Calculated properties

formula & symmetry & system & method & remark & result & experiment \\
\hline
trigonal CGe$_3$Sn$_4$ & P3m1 & +5.4% shear strain between [0001] and [1-100] & r2SCAN-L & - & calculated band gap 0.0 eV & - \\
orthorhombic Ti-Mo-Mn compound Ti$_3$MoMn$_4$ & Fmmm & - & SevenNet-0 (machine-learned potential) & - & enthalpy of formation -0.3 eV/atom & - \\
hexagonal ruthenium iodide (RuI$_3$) & P6$_3$/mcm & - & PBEsol+DMFT & - & calculated band gap 0.0 eV & - \\
trigonal C$_4$MoSiTa$_2$ & P3m1 & - & MACE-MPA-0 (machine-learned potential) & - & polycrystalline shear modulus in the Voigt-Reuss-Hill approximation 50.95 GPa; E$_{VRH}$ 139.5 GPa; stiffness matrix element C11 255.0 GPa; stiffness matrix element C12 130.8 GPa; stiffness matrix element C13 142.9 GPa; stiffness matrix element C33 250.6 GPa & - \\
Rh3Zn2As & P-3m1 & on the lattice of Rh3Zn2Sb & r2SCAN-L & - & electronic DOS in a window of about ±0.2 eV centered on the Fermi energy 0.413 states/eV per atom & - \\
Au2SiSTe2 & I4mm & - & PET-OMat-S (machine-learned potential) & - & polycrystalline shear modulus in the Voigt-Reuss-Hill approximation 17.09 GPa; E$_{VRH}$ 46.58 GPa; Voigt-Reuss-Hill Poisson ratio ν$_{VRH}$ 0.363; longitudinal sound velocity v$_l$ (polycrystalline) 3.076 km/s; polycrystalline transverse sound velocity 1.427 km/s; elastic Debye temperature θ$_D$ 167.3 K & - \\
tetragonal Hf-Ru-Zn compound Hf$_4$Ru$_3$Zn & P4/mmm & at 6 GPa & r²SCAN & - & volume change -3.078 % & - \\
trigonal ordered In$_{0.5}$Al$_{0.5}$P$_{0.5}$Sb$_{0.5}$ & P3m1 & - & PET-OMat-S (machine-learned potential) & - & stiffness matrix element C44 19.67 GPa; Voigt-Reuss-Hill Poisson ratio ν$_{VRH}$ 0.308; Vickers hardness predicted by an empirical model 3.231 GPa; longitudinal sound velocity v$_l$ (polycrystalline) 4.195 km/s; polycrystalline transverse sound velocity 2.211 km/s; elastic Debye temperature θ$_D$ 242.6 K & - \\
cubic Mn-Zn-Pt compound MnZn$_3$Pt$_{12}$ & Im$\bar{3}$m & - & r²SCAN & - & stiffness matrix element C44 100.8 GPa; largest on-site spin moment 4.112 μB; Voigt-Reuss-Hill Poisson ratio ν$_{VRH}$ 0.349; longitudinal sound velocity v$_l$ (polycrystalline) 4.311 km/s; polycrystalline transverse sound velocity 2.077 km/s; elastic Debye temperature θ$_D$ 283.0 K & - \\
L21 Co$_2$FeGe & - & - & r²SCAN & - & atomic volume 12 Å3/atom & - \\
hexagonal U-Ni-Zn-Sn compound U$_2$NiZnSn$_2$ & P$\bar{6}$m2 & - & PBEsol+SOC & - & electronic DOS in a window of about ±0.2 eV centered on the Fermi energy 1.702 states/eV per atom; largest on-site spin moment 1.912 μB; largest absolute orbital contribution to an atom's magnetic moment 1.033 μB & - \\
orthorhombic aluminum tantalum carbide (Al$_2$TaC$_2$) & Imm2 & - & vdW-DF-cx & doubtful: it includes the strain energy of another functional's geometry & energy relative to the ordered C2/c structure 11.44 meV/atom & - \\
Pb2CGe & R3m & -0.75% uniaxial strain along [0001] & r²SCAN & - & unit cell dimension a 4.100 angstrom; cell parameter along the c axis 20.70 angstrom; density ρ 8.251 g/cm^3; mean distance to the closest neighbouring atom 2.423 angstrom; d$_{min}$(Ge–first shell) 2.656 angstrom; maximum distance from Ge to its first-shell neighbors 2.756 angstrom & - \\
rhombohedral rubidium cerium telluride (RbCeTe$_2$) & R$\bar{3}$m & - & r²SCAN & - & atomic volume 40 Å3/atom & volume 39.57 Å³/atom (diffraction) \\
trigonal Cu-Ag-Sn compound Cu$_4$Ag$_3$Sn$_3$ & P3m1 & - & r²SCAN & - & unit cell dimension a 4.191 angstrom; cell parameter along the c axis 12.31 angstrom; density ρ 8.282 g/cm^3; mean distance to the closest neighbouring atom 2.561 angstrom; d$_{min}$(Cu–first shell) 2.395 angstrom; maximum distance from Cu to its first-shell neighbors 2.769 angstrom & - \\
monoclinic BiISe & P2$_1$/m & +1% biaxial strain in the (100) plane, other dimensions held & rev-vdW-DF2 & - & direction-averaged hole mass m$_h$ (harmonic mean) 0.996 m_e; ΔE vs. the undeformed cell 1.142 meV/atom; average of the two in-plane principal stresses (tension taken as positive) 0.523 GPa & - \\
rhombohedral BrCl$_2$Rb & R$\bar{3}$m & +2% biaxial strain in the (0001) plane & rSCAN & - & effective mass of electrons 1.06 m_e & - \\
trigonal Ti-Nb-Ni-Zn compound TiNbNi$_2$Zn$_2$ & P$\bar{3}$m1 & -0.75% biaxial strain in the (0001) plane & SevenNet-l3i5 (machine-learned potential) & - & atomic volume 14 Å3/atom & - \\
trigonal scandium niobium nitride (ScNbN$_2$) & P3m1 & - & r²SCAN & - & enthalpy of formation -1.7 eV/atom & - \\
tetragonal La-Au-In compound LaAu$_4$In$_3$ & P4/mmm & - & GGA-PBEsol & - & enthalpy of formation -0.3 eV/atom & - \\
orthorhombic platinum germanide (Pt$_7$Ge$_4$) & Imm2 & on the lattice of Ni7Ge4 & r²SCAN & - & electronic DOS in a window of about ±0.4 eV centered on the Fermi energy 0.286 states/eV per atom & - \\
perovskite BiO$_3$Sr & - & +1.5% shear strain between [100] and [010] & GGA-PBEsol & - & calculated band gap 0.4 eV & - \\
tetragonal vanadium molybdenum silicide (V$_2$MoSi$_2$) & P4/mbm & - & GGA-PBEsol & - & enthalpy of formation -0.5 eV/atom & - \\
tetragonal Co-Pd compound CoPd$_4$ & I4/mmm & spins up-up-down & GGA-PBEsol & doubtful & ΔE with respect to the parallel-spin start 198.0 meV per Co atom & - \\
V6AlSn & P-3 & - & r2SCAN+D3(BJ)-ATM & - & enthalpy of formation -0.1 eV/atom & - \\
hexagonal lithium copper selenide (LiCuSe) & P6$_3$/mmc & - & DFT-LDA & doubtful: it relaxed to a cell whose proportions differ from the given one's by over 8% & softest optical mode frequency at q = 0 (negative if unstable) -110.3 cm^-1 & - \\
orthorhombic O$_2$S & Aea2 & at 3 GPa & PET-MAD-S 1.6+D3(BJ) (machine-learned potential) & - & atomic volume 15 Å3/atom & O2S (Aea2) at ambient pressure: volume 18.45 Å³/atom (143 K, diffraction) \\
InB3N2P2 & Pmm2 & +3% biaxial strain in the (010) plane & mBJ & - & lowest photon energy hν with α ≥ 10 μm⁻¹ 1.246 eV; reflectivity R(λ = 589 nm) 31.91 %; RI at 589 nm 2.955; extinction coefficient κ (λ = 589 nm) 1.310; RI at 193 nm 2.007; extinction coefficient κ (λ = 193 nm) 0.809 & - \\
HfZr2Pt4As4 & Pm & - & GGA-PBEsol & - & enthalpy of formation -0.9 eV/atom & - \\
orthorhombic Ta-W-Nb compound TaW$_5$Nb & Fmm2 & - & GGA-PBEsol & - & electronic DOS in a window of about ±0.2 eV centered on the Fermi energy 0.421 states/eV per atom; polycrystalline shear modulus in the Voigt-Reuss-Hill approximation 125.4 GPa; E$_{VRH}$ 327.9 GPa; Voigt-Reuss-Hill Poisson ratio ν$_{VRH}$ 0.307; longitudinal sound velocity v$_l$ (polycrystalline) 5.071 km/s; polycrystalline transverse sound velocity 2.674 km/s & - \\
CrCo2 & Pnma & on the lattice of CrRh2 & r²SCAN & doubtful: the cells may be in different spin or electronic states, so their differences needn't come from the stated change & electronic DOS in a window of about ±0.4 eV centered on the Fermi energy 1.226 states/eV per atom & - \\
tetragonal ordered Cs$_{0.5}$Rb$_{0.5}$LiTe & P4mm & - & r²SCAN & - & bulk modulus B 17 GPa & - \\